Simulation summary

HISS gives a (001)-oriented film of Ni3P (about 10 Å thick) a calculated E_g of 0.0 eV.
PBEsol+D3(BJ) predicts that the KNa2P(100) surface (Pmmn) (9.8 Å film) has an EA of 2.3 eV.
DFT (r2SCAN) predicts that Cd substituting for Na in Cs2NaLiTe2 (P-4m2) (1 in 4) has a calculated largest energy gap near the Fermi level of 2.042 eV and a calculated occupied-unoccupied gap of 0.000 eV.
hybrid DFT (HSE06) gives a vanadium-on-titanium substitution (next to 4 Al and 8 Ti) in Ti5Zn2Al (I4/mmm) (1 in 20) a N(E) within ~0.4 eV of E_F of 0.702 states/eV per atom.
HISS gives the scheelite SrWO4(101) surface (I4_1/a) (14.8 Å film) an EA of 0.8 eV.
OFR2 predicts that a neutral Ru-on-Pt antisite (site 3 of 3) in Ti2RuPt5 (Pbam) (32-atom cell) has a N(E) within ~0.4 eV of E_F of 0.550 states/eV per atom.
DFT (PBEsol) gives Fe2Pd6Cu (Fmmm) a longitudinal wave speed c_L in a polycrystal of 4.971 km s⁻¹, a transverse sound velocity v_t of the polycrystalline aggregate of 2.377 km s⁻¹ and a θ_D^el of 332.6 K.
HSE06+D3 predicts that a two-dimensional crystal of InSbS (C2/m) (1 layer) has an energy of cleavage of 0.2 J/m^2.
In the lab, Fe3Ge (P63/mmc) shows an ordered moment of 2 μB (hexagonal kagome, Mn3Sn type, for Fe). LAK gives D019 Fe3Ge a N(E) within ~0.4 eV of E_F of 0.540 states/eV per atom, a spin polarisation near the Fermi level of -35.46 % and a largest local magnetic moment (spin contribution) of 2.773 μB.
hybrid DFT (HSE06) gives the CdSnCl6(10-10) surface (R-3) (9.0 Å film) a calculated E_g^dir of 2.801 eV.
DFT (r2SCAN) gives a neutral yttrium vacancy defect in YPd5Te (P4/mmm) (28-atom cell, from the pure elements) an E_f of 4.6 eV.
DFT (r2SCAN) gives Ca2Zn3InGa4 (P-4m2) a N(E) within ~0.4 eV of E_F of 0.288 states/eV per atom.
DFT (PBEsol) gives an aluminum-on-manganese substitution in Na2MnSnO4 (P2/m) (1 in 4) a N(E) within ~0.4 eV of E_F of 0.062 states/eV per atom, a spin polarisation near the Fermi level of -7.86 %, a M_tot per cell of 14.81 μB and a largest local magnetic moment (spin contribution) of 4.276 μB.
DFT (PBEsol) predicts that the WInO4(010) surface (Cmmm) (14.1 Å film) has an E_vac − E_F of 4.5 eV.
DFT (r2SCAN) predicts that ZrFeP (Pnma) has a unit-cell edge length a of 6.306 Å, a cell parameter along the b axis of 3.750 Å, a c lattice constant of 7.007 Å, a density of 7.137 g/cm3, an avg. NN distance r_NN of 2.410 Å and an average distance d_avg from Zr to the 16 nearest atoms of 2.932 Å.
DFT (LDA) predicts that a (110)-oriented film of Mg2Sc3Ni2 (about 11 Å thick (on the ordered crystal's own axes)) has a net magnetic moment μ of 0.0 μ_B/atom.
When AuAl (phase not stated) is measured, the formation enthalpy is -18.5 kcal/mol (298 K). r²SCAN+SOC predicts that AuAl (Pnma) has a formation energy from the elements of -0.4 eV/atom.
Experimentally, MnBr2 (P-3m1) has a band gap of 4.4 eV (film, 1 layer, 1.7 K, scanning tunnelling spectroscopy). DFT (LDA) predicts that a two-dimensional crystal of MnBr2 (P6_3mc) (1 layer) has a calculated E_g of 1.1 eV.
MACE-MPA-0 (machine-learned potential) gives inverse Heusler Mn2FeAl (F-43m) a bulk elastic modulus of 127 GPa.
hybrid DFT (HSE06) gives Cl substituting for Se in AgAlGeSe4 (I-4) (1 in 20) a substitution energy E_sub of 0.1 eV.
HISS predicts that In4GaP2As3 (C2) has an electron effective mass m* of 0.07 m₀.
DFT (PBEsol) gives a neutral gold vacancy defect in RhPt6Au (P4/mmm) (32-atom cell) a N(E) within ~0.4 eV of E_F of 1.461 states/eV per atom.
HSEsol predicts that the In5PAs3Sb(010) surface (Imm2) (8.7 Å film) has a calculated E_g^dir of 1.210 eV.
DFT (LDA) predicts that Ti2MnTe6 (C2/m) has a N(E) within ~0.2 eV of E_F of 0.500 states/eV per atom, a spin polarisation near the Fermi level of 32.84 % and a largest local magnetic moment (spin contribution) of 3.616 μB.
PBE0-1/3 predicts that a copper-on-zinc substitution in K2ZnBr4 (P2_1/m) (25% Cu) has a calculated occupied-unoccupied gap of 3.623 eV, a M_tot per cell of 1 μB and a largest local magnetic moment (spin contribution) of 0.685 μB.
Experimentally, undoped AgCd2GaSe4 (phase not stated) has a band gap of 1.74 eV (77 K, approximate value). DFT (PBEsol) predicts that an aluminum-on-gallium substitution in AgCd2GaSe4 (I-42m) (1 in 5) has a calculated largest energy gap near the Fermi level of 0.393 eV and a calculated occupied-unoccupied gap of 0.393 eV.
When CrTe2 (P-3m1) is measured, the saturation moment per atom is 0.5667 μB. r²SCAN+rVV10 gives 1T-CrTe2 a net magnetic moment μ of 0.8 μ_B/atom.
DFT (r2SCAN) gives K2HfH4F2 (Amm2) a V/N of 13 Å³ per atom.
DFT (LDA) gives Y2LuAu5 (Amm2) a calculated E_g of 0.0 eV.
DFT (r2SCAN) predicts that the Ta5W4Cu(101) surface (P4/mmm) (12.6 Å film) has a N(E) within ~0.2 eV of E_F of 0.802 states/eV per atom.
DFT (r2SCAN) predicts that the Ca2PdAu(110) surface (Fm-3m) (12.5 Å film) (remark: doubtful) has a N(E) within ~0.2 eV of E_F of 0.514 states/eV per atom.
hybrid DFT (HSE06) gives a two-dimensional crystal of In4Se3S a calculated largest energy gap near the Fermi level of 2.388 eV and a calculated occupied-unoccupied gap of 2.388 eV.